Simulation summary

- MgHgZn3S3Te2 in Cm: PBEsol (remark: doubtful) ε∞ (isotropic average) 7.875, orientationally averaged refractive index in the long-wavelength limit 2.806
- ordered Mg0.75Zn0.25O in C2/m, external pressure of 1.5 GPa: r2SCAN lattice parameter a 9.856 angstrom, unit cell dimension b 2.975 angstrom, c-axis length 5.148 angstrom, ρ 4.521 g/cc, nearest-neighbor distance averaged over all atoms 2.093 angstrom, minimum distance from Mg to its nearest neighbors 2.085 angstrom
- Al3PAs2 in I-4m2, +1.6% biaxial strain in the (110) plane: PBEsol0 calculated minimum direct band gap 3.155 eV
- Ba4Sr2Se3Te3 in P-1: PBEsol polycrystalline longitudinal sound velocity 3.575 km/s, transverse wave speed cT in a polycrystalline solid 2.041 km/s, Debye temperature ΘD from the average sound velocity 203.6 K
- V7Cr in I4/mmm: PET-OMat-S (machine-learned potential) mean atomic volume 13 Å^3/atom
- ruthenium(VIII) oxide in I-42m, external pressure of 1.5 GPa: vdW-DF3-opt2 lowest optical-branch frequency at the BZ center (negative for an imaginary mode) 118.5 1/cm
- B5PAsSb3 in R3m, +1.5% (10-10) biaxial strain: LAK calculated electronic band gap 0.7 eV
- CoAuCu in P3m1: PBEsol electronic DOS in a window of about ±0.2 eV centered on the Fermi energy 0.961 states/eV per atom, ⟨vF⟩ 3.369 10⁵ m/s, spin polarisation near the Fermi level -67.69 %, largest atomic spin magnetic moment 1.715 Bohr magnetons
- CaAg2GeS4 in I222: DD-RSH-CAM calculated minimum direct band gap 2.326 eV
- La3YLu2Se3S3 in Cm: HSE12s calculated electronic band gap 0.0 eV
- FrLiMgTeSe in C2221: PET-MAD-S 1.6+D3(BJ) (machine-learned potential) ΔEf -1.4 eV per atom
- Sn3Se4 in C2/m: PET-OMAD-S (machine-learned potential) lowest optical-branch frequency at the BZ center (negative for an imaginary mode) 54.69 1/cm
- Ra4SbP3H4 in R3m: PBEsol Debye temperature ΘD from the average sound velocity 181.4 K
- titanium diselenide in P6_3mc, +1.6% (0001) biaxial strain: rVV10 electronic DOS in a window of about ±0.2 eV centered on the Fermi energy 0.370 states/eV per atom, E_strain 4.447 meV atom⁻¹, ⟨σ∥⟩ (tension positive) 1.932 GPa
- In2B3N5 in I-4m2: HSE06 calculated minimum direct band gap 1.792 eV
- ordered Sr0.5Ca0.5F2 in P4/nmm, 2/2 SL: PET-OMAD-S (machine-learned potential) mean atomic volume 15 Å^3/atom
- Zr2TaIr in P4_2/mmc: r²SCAN+rVV10+SOC ΔEf -0.5 eV per atom
- Sr8RuIr3 in Pm-3m: r2SCAN lattice parameter a 7.221 angstrom, ρ 6.080 g/cc, nearest-neighbor distance averaged over all atoms 3.125 angstrom, minimum distance from Ru to its nearest neighbors 3.135 angstrom, longest Ru–neighbour distance in the first coordination sphere 3.135 angstrom
- VSn2S3Se3 in R3: r²SCAN+D3(BJ)-ATM+SOC mean atomic volume 23 Å^3/atom
- BaAu3 in R-3m: vdW-DF-cx mean atomic volume 25 Å^3/atom
- Na2MnI5Br in I4mm: r2SCAN (remark: without LO-TO splitting) highest-frequency Γ mode without LO–TO splitting 250 1/cm
- Sc3SnO in Pm-3m: vdW-DF3-opt2 B0 107 GPa
- BaInGeH in P3m1: PBEsol average electron effective mass 0.07 m_0
- V3Ru in Cmcm, fixed Ti3Ru cell: HSE06 calculated electronic band gap 0.0 eV
- Hf2ZrRh in P4/mmm: HSE06 (remark: doubtful) ⟨vF⟩ 4.970 10⁵ m/s
- aluminium arsenate in F-43m: SCAN mean atomic volume 20 Å^3/atom [observed: AlAsO4 (P3121): volume = 13.61 Å³/atom (173 K, diffraction)]
- BaMgPH in P6_3mc: PBEsol+D3(BJ)+SOC (remark: without LO-TO splitting) highest-frequency Γ mode without LO–TO splitting 1160 1/cm
- NaTaO2 in P6_3/mmc: r2SCAN average electron effective mass 1.15 m_0
- Ti3Bi in Pm-3n: PET-OMAD-S (machine-learned potential) VRH shear modulus G 27.81 GPa, E_Hill 76.92 GPa, second-order elastic constant C11 194.0 GPa, second-order elastic constant C12 67.38 GPa, second-order elastic constant C44 14.84 GPa, Poisson's ratio νH in the Hill approximation 0.383
- CsHgF in P4/nmm: PET-MAD-S 1.6 (machine-learned potential) mean atomic volume 29 Å^3/atom
- TiSHI in R3m: rVV10 (remark: without LO-TO splitting) highest-frequency Γ mode without LO–TO splitting 908 1/cm
- InAlB2N4 in Pmm2: PET-OMat-S (machine-learned potential) VRH shear modulus G 131.4 GPa, E_Hill 329.1 GPa, Poisson's ratio νH in the Hill approximation 0.253, polycrystalline longitudinal sound velocity 8.944 km/s, transverse wave speed cT in a polycrystalline solid 5.145 km/s, Debye temperature ΘD from the average sound velocity 812.5 K